- BaCu$_2$S$_3$ [Cmcm, orthorhombic]: GGA-PBE volume 21.3 Å³ per atom
- Cd$_3$O$_4$Zn [P$\bar{4}$3m, cubic]: PET-OMat-S (machine-learned potential) volume 15.8 Å³ per atom
- B2 CoTi [Pm$\bar{3}$m, cubic]: EAM (force field) volume 14.2 Å³ per atom
- LuRbSe$_2$ [R$\bar{3}$m, rhombohedral]: SevenNet-0 (machine-learned potential) volume 30.0 Å³ per atom; vs observed: volume 29.06 Å³/atom (153 K, diffraction)